Sr-Bi compound Sr2Bi (#139) by r2SCAN meta-GGA -> volume 39.5 Å³/atom [experiment: volume = 36.98 Å³/atom (diffraction)]